formula & space group & system & functional & calculated E_g [eV] & experiment \\
\hline
MgAgAs-type AuScSn & - & at 2 GPa & HSE06 & 0.3 & - \\
GeHfO₈Si₂ & Immm & - & DSH & 5.9 & - \\
AgCu₂Te₄V & P4̄2m & - & M06 & 1.9 & - \\
C₄CuN₄Ni & Cmcm & - & HSE06+D3(BJ) & 3.7 & band gap 2.7 eV (powder, diffuse reflectance edge) \\
Al₂BaMgPd₂ & P3̄m1 & - & r²SCAN+SOC & 0.0 & - \\
B₂NP & Pmc2₁ & - & r2SCAN & 1.2 & - \\
AlGa₃O₈Zn₂ & R3̄m & -3% biaxial strain in the (0001) plane & WC & 3.1 & - \\
MgCdSSe & R3m & -1.5% biaxial strain in the (0001) plane & GLLB-SC & 2.7 & - \\
SnTa₂ & I4/mmm & - & HSE06 & 0.0 & - \\
W3MoSe8 & P-6m2 & +2.4% biaxial strain in the (0001) plane & LDA & 0.6 & - \\
Y2ScInN4 & P4/mmm & -1.5% biaxial strain in the (001) plane & WC & 0.0 & - \\
Au₂SnZn & Fm3̄m & on the lattice of MgAu2Sn & WC & 0.0 & - \\